formula; symmetry; case; functional; remark; top optical phonon [cm-1]; experimental value
B19 VPt; -; [010] axis strained uniaxially by -1.6%; MACE-MPA-0 (machine-learned potential); without LO-TO splitting; 221; -
Y2CoCuC; P4/mmm; -; PET-OMat-S (machine-learned potential); without LO-TO splitting; 805; -
Mg-Hf-Zr-Zn compound Mg2HfZr7Zn2; I4mm, tetragonal; [001] axis strained uniaxially by +1%; r²SCAN; without LO-TO splitting; 232; -
HgZn3S2Se2; Pm; -; Stillinger-Weber (force field); without LO-TO splitting; 435; -
Mg-Hf-Ir-Al compound MgHfIrAl; F-43m, cubic; -; vdW-DF3-opt1; without LO-TO splitting; 333; -
Nb-Ir-Ti-Al compound NbIrTiAl; F-43m, cubic; in the NbIrCuAl lattice; HISS; without LO-TO splitting; 362; -
1T-TaS2; -; -; HSE06+D3(BJ); without LO-TO splitting; 400; TaS2 (2H, P63/mmc): highest zone-centre phonon 400 cm⁻¹ (Raman spectroscopy)
ordered SnS0.5Te0.5; Pmn2_1, orthorhombic; -; r2SCAN+rVV10; without LO-TO splitting; 262; -
PbZnSSe; P63mc; at 2 GPa; rVV10; without LO-TO splitting; 247; -
CsLaS2 (cesium lanthanum sulfide); R-3m, rhombohedral; -; SevenNet-0+D3(BJ) (machine-learned potential); without LO-TO splitting; 232; -
Ca2Al2S2Se3; P-3m1, trigonal; -; r2SCAN+D3(BJ); without LO-TO splitting; 581; -
Sr-Zr-Rh compound SrZrRh2; P4/mmm, tetragonal; -; PET-OMat-S (machine-learned potential); without LO-TO splitting; 216; -